Compound; Symmetry; Functional; Formation energy [eV atom⁻¹]; measured
orthorhombic La3GaO6; Cmc21; r2SCAN; -3.35; -
Sc5Si3; P63/mcm; r²SCAN+rVV10; -0.83; formation enthalpy -719.1 kJ/mol (solute-solvent drop calorimetry at 1473 K)